DFT results

Eu2PI (space group R-3m) | r2SCAN+rVV10 | average volume per atom 31.0 Å³ per atom; vs experimental value: volume 32.98 Å³/atom (diffraction)
Mn3Si (space group Pm-3n) | r²SCAN | average volume per atom 12.7 Å³ per atom; vs experimental value: Mn3Si (Fm-3m): volume 11.67 Å³/atom (diffraction)
SbPO4 (space group P21/m) | HSE06 | average volume per atom 14.6 Å³ per atom
Cs2AgZrF8 (space group P4/m) | r²SCAN | average volume per atom 19.2 Å³ per atom
MgTi2I6 (space group R-3m) | r2SCAN+rVV10 | average volume per atom 33.5 Å³ per atom
Ti7O6N3 (space group P-6), without spin polarization | PBE | average volume per atom 9.7 Å³ per atom
Na2NiS2 (space group Cmc21) | r2SCAN+rVV10 | average volume per atom 18.3 Å³ per atom
La2MgHfO6 (space group I4/m) | PBE | average volume per atom 13.3 Å³ per atom